Computed values

According to DFT-PBE, wurtzite InN in P63mc has a volumetric mass density of 6.691 g cm⁻³, an average nearest-neighbor distance ⟨d_NN⟩ of 2.179 angstrom, a lattice parameter a of 3.575 angstrom, a lattice parameter c of 5.778 angstrom and a mean distance between the nitrogen site and the 4 closest atoms of 2.182 angstrom. As measured, it has a density of 6.81 g/cm³ (298 K) and a = 3.545, c = 5.703 Å (wurtzite, 298 K).
At the DFT-PBEsol level, monoclinic hafnium tin sulfide (HfSnS4) in P21/m, #11 (remark: without LO-TO splitting) shows a top zone-centre optical mode of 331 cm^-1.
At the PET-MAD-S 1.6+D3(BJ) (machine-learned potential) level, orthorhombic hafnium palladium silicide (HfPdSi) in Pnma, #62 (pressurized to 10 GPa) shows an average volume per atom of 15.0 Å3/atom. In the lab, HfPdSi (Pnma) at ambient pressure shows a volume of 16.05 Å³/atom (diffraction).
At the DFT-PBEsol level, triclinic Sb5Al3P4As4 in P1, #1 shows a bulk modulus of 22 GPa.